Co<sub>2</sub>CuAl<sub>4</sub> (space group C2/m); r2SCAN+rVV10; magnetization M 0.3 Bohr magnetons per atom
V<sub>4</sub>ZrS<sub>10</sub> (space group P-3m1); HSE; magnetization M 0.3 Bohr magnetons per atom
Au<sub>2</sub>CoSn (space group Fm-3m); r²SCAN (remark: not the ground state; doubtful); magnetization M 0.5 Bohr magnetons per atom
RhNiPd<sub>4</sub> (space group Amm2); vdW-DF2; magnetization M 0.6 Bohr magnetons per atom
LaCoSi<sub>2</sub> (space group Cmcm); HISS; magnetization M 0.4 Bohr magnetons per atom
ZnCuMo2O8 (space group P-1), at 16 GPa; PBEsol+SOC; magnetization M 0.1 Bohr magnetons per atom
Mn<sub>2</sub>FePdNi<sub>2</sub> (space group P3m1); WC; magnetization M 1.9 Bohr magnetons per atom
NbCo<sub>8</sub> (space group I4/mmm), fixed NbRu<sub>8</sub> cell; GGA-PBEsol; magnetization M 1.3 Bohr magnetons per atom
CrS (space group P6<sub>3</sub>/mmc), +1.2% biaxial strain parallel to (0001); LDA; magnetization M 0.0 Bohr magnetons per atom
TiTaFeCo (space group F-43m); GGA-PBEsol; magnetization M 0.4 Bohr magnetons per atom
NpO<sub>2</sub>F<sub>2</sub> (space group R-3m), under uniaxial strain of +2% in the [11-20] direction; rVV10+SOC; magnetization M 0.2 Bohr magnetons per atom
Pd<sub>2</sub>Co<sub>8</sub>Ni (space group C2/m); r²SCAN; magnetization M 1.5 Bohr magnetons per atom
RbRuO<sub>2</sub> (space group C2/c), 1.5 GPa; HLE17; magnetization M 0.3 Bohr magnetons per atom
V<sub>3</sub>Te<sub>4</sub> (space group C2/m); BEEF-vdW; magnetization M 0.3 Bohr magnetons per atom
PtCoCu<sub>6</sub> (space group P4/mmm); LDA; magnetization M 0.2 Bohr magnetons per atom
UIrAl (space group P-62m); r²SCAN; magnetization M 0.7 Bohr magnetons per atom; vs lab value: saturation moment per atom 0.32 μB (magnetization)
CoNiAgCu (space group Pmm2), +1% axial strain along [001] at fixed cross-section; r²SCAN; magnetization M 0.6 Bohr magnetons per atom
inverse Heusler Fe<sub>2</sub>CoSi; PBEsol+SOC; magnetization M 1.2 Bohr magnetons per atom; vs lab value: saturation moment per atom 1.3 μB (polycrystal, 1.8 K, SQUID magnetometry)
MnPdGa2 (space group P4/mmm); MS-B86bl (remark: not the ground state); magnetization M 0.6 Bohr magnetons per atom
MnCo<sub>2</sub>Pb (space group Fm-3m), under uniaxial strain of +1.5% in the [001] direction; PBEsol+SOC; magnetization M 1.3 Bohr magnetons per atom
CoMo<sub>2</sub>Ni<sub>3</sub>GeSi<sub>5</sub> (space group P4mm); r²SCAN; magnetization M 0.1 Bohr magnetons per atom
CoAg<sub>2</sub>Cu<sub>2</sub> (space group I4/mmm), -1% biaxial strain parallel to (001); HSE; magnetization M 0.4 Bohr magnetons per atom
Ti<sub>9</sub>Mn<sub>3</sub>CN<sub>2</sub> (space group P-3m1); HISS; magnetization M 0.5 Bohr magnetons per atom
UCo<sub>2</sub>Si<sub>2</sub> (space group Fmmm), +2% biaxial strain parallel to (001); GGA-PBEsol; magnetization M 0.2 Bohr magnetons per atom